According to HSE, orthorhombic CsK2Lu3O6 (Cmcm, no. 63) has a theoretical band gap of 4.91 eV.
According to r2SCAN+U+rVV10, orthorhombic vanadium(III) oxybromide (Pmmn, no. 59) has a max. atomic moment of 1.52 Bohr magnetons, a saturation magnetic polarisation J_s of 0.00 T and an energy by which FM order is favored over the best competing order of -9 meV per magnetic atom.
In the lab, BaFeO3 (cubic perovskite, Pm-3m) shows a saturation moment per atom of 0.7 μB (powder, in a saturating field, magnetisation). At the r2SCAN+U level, monoclinic BaFeO3 (C2/c, no. 15) shows a max. atomic moment of 3.22 Bohr magnetons, a saturation magnetic polarisation J_s of 0.00 T and an energy by which FM order is favored over the best competing order of -96 meV per magnetic atom.
According to r²SCAN, tetragonal Cd3Li5Mg2P5 (I-4m2, no. 119) has a mean atomic volume of 18.4 A^3/atom.